Compound, Space group, Case, Theory, Remark, Result, experiment
Cs4HfPbCl12, #166, -, PET-OMat-S (machine-learned potential), -, compression modulus 7 GPa, -
MoNbO4, #65, -, MACE-MPA-0 (machine-learned potential), doubtful: it relaxed to a cell whose proportions differ from the given one's by over 8%, mean atomic volume 12.6 Å³/atom, -
cubic SrSnO3, Pm-3m, -, PET-MAD-S 1.6+D3(BJ) (machine-learned potential), -, mean atomic volume 13.3 Å³/atom, SrSnO3 (Pnma): volume = 13.07 Å³/atom (diffraction)
wurtzite magnesium telluride, -, -1% biaxial strain in the (0001) plane, DFT (PBE), -, hole effective mass (harmonic mean over directions) 0.488 mₑ; strain energy 1.335 meV atom⁻¹; avg. in-plane stress (+ = tension) -0.610 GPa, -
PbNi3SnS2, R-3m, -, DFT (PBE), -, compression modulus 61 GPa, -
PbMgO2, #129, -, DFT (PBE), -, elastic modulus C13 11.69 GPa; elastic modulus C33 30.56 GPa; elastic modulus C44 6.31 GPa; Poisson's ratio from the Hill-averaged bulk and shear moduli 0.242, -
Na2BiAsSnS6, #143, -, SevenNet-l3i5 (machine-learned potential), -, mean atomic volume 24.5 Å³/atom, -
TiTaSiGe, #25, -0.8% biaxial strain in the (010) plane, PET-OMAD-S (machine-learned potential), -, strain energy 0.762 meV atom⁻¹; avg. in-plane stress (+ = tension) -1.036 GPa, -
HfZr2TiN4, #25, -, DFT-LDA, -, formation energy from the elements -2.16 eV per atom, -
V2CO, R-3m, -, DFT (PBE), -, DOS within ~0.2 eV of EF 0.504 states/eV per atom; average electron speed at the Fermi level 4.163 10⁵ m/s, -
EuZn2Ge2, P4/nmm, -, DFT (PBE), -, lattice parameter a 4.346 angstrom; cell parameter along the c axis 10.61 angstrom; density 7.094 g/cm³; mean nearest-neighbour distance 2.681 angstrom; minimum first-shell coordination distance d_min of Eu 3.302 angstrom; longest Eu bond length in the first coordination shell 3.434 angstrom, "a = 4.309, c = 10.793 Å (single crystal, single-crystal X-ray diffraction)"
In4Ga3BN8, #6, -, DFT (PBE), -, mean atomic volume 13.0 Å³/atom, -
cubic strontium titanium oxide, #221, +1% uniaxial strain along [111], SevenNet-l3i5 (machine-learned potential), -, softest optical mode frequency at q = 0 (negative if unstable) -141.1 1/cm, -
Heusler MnRu2Si, -, -, DFT (PBEsol), not the ground state, DOS within ~0.2 eV of EF 0.575 states/eV per atom; average electron speed at the Fermi level 3.000 10⁵ m/s; spin polarisation near the Fermi level 94.48 %; maximum atom-resolved spin moment 2.849 μ_B, -
KPbCl3, Pm-3m, -, optB88-vdW, -, softest optical mode frequency at q = 0 (negative if unstable) -63.07 1/cm, -
ScMn5Sn2C2, #139, -0.75% biaxial strain in the (110) plane, DFT (PBE), -, strain perpendicular to the (110) plane 0.980 %, -
Sr2ScNbO6, #38, -, DFT (PBEsol), -, formation energy from the elements -3.19 eV per atom, -
kesterite copper zinc tin sulfide, -, -, PET-OMat-S (machine-learned potential), -, mean atomic volume 20.3 Å³/atom, "volume = 20.02 Å³/atom (293 K, diffraction)"
Cd4HgZnTe6, Cm, at 4 GPa, PET-MAD-S 1.6 (machine-learned potential), -, mean atomic volume 31.3 Å³/atom, -
TiNb2Si6, #21, -, DFT (PBE), -, DOS within ~0.2 eV of EF 0.258 states/eV per atom, -
ScAlN2, #156, +2.4% uniaxial strain along [11-20], GW (G₀W₀@PBE), -, calculated smallest direct gap 4.232 eV, -
Ta4WVC6, P3m1, -3.6% biaxial strain in the (0001) plane, DFT (PBE), -, DOS within ~0.4 eV of EF 0.369 states/eV per atom; strain energy 54.91 meV atom⁻¹; avg. in-plane stress (+ = tension) -23.65 GPa, -
Ti2NbVSi4, #47, +3% biaxial strain in the (001) plane, DFT (PBEsol), -, DOS within ~0.2 eV of EF 0.594 states/eV per atom; strain energy 13.11 meV atom⁻¹; avg. in-plane stress (+ = tension) 4.907 GPa, -
Ga5AlN4P2, #8, -2% biaxial strain in the (001) plane, DFT (PBE), -, lattice parameter a 12.48 angstrom; cell length b 3.354 angstrom; cell parameter along the c axis 8.283 angstrom; density 4.916 g/cm³; mean nearest-neighbour distance 2.018 angstrom; minimum first-shell coordination distance d_min of Ga 1.944 angstrom, -
Na2Nb3S6Te, #189, -, DFT-LDA, -, formation energy from the elements -1.36 eV per atom, -
CaBe3Co, #63, -, DFT (PBE), -, mean atomic volume 13.3 Å³/atom, -
MgZnGeSe4, C2/m, -, SevenNet-0 (machine-learned potential), without LO-TO splitting, highest-frequency Γ mode without LO–TO splitting 318 1/cm, -
GeSb2SeTe3, #44, -, PET-MAD-S 1.6 (machine-learned potential), without LO-TO splitting, highest-frequency Γ mode without LO–TO splitting 176 1/cm, -
Sc2Cd2CP2, #187, -, PET-OMAD-S (machine-learned potential), without LO-TO splitting, highest-frequency Γ mode without LO–TO splitting 611 1/cm, -
Cd2SbNbAs4, #25, -, r2SCAN0, -, calculated E_gap 0.00 eV, -
Cd3Hg2S2Te3, #8, -, PET-OMat-S (machine-learned potential), -, softest optical mode frequency at q = 0 (negative if unstable) 21.21 1/cm, -
Mg2SnGeO6, #146, +4.5% shear strain between [1-100] and [0001], PET-OMat-S (machine-learned potential), -, strain energy 4.517 meV atom⁻¹; stress in shear 2.901 GPa, -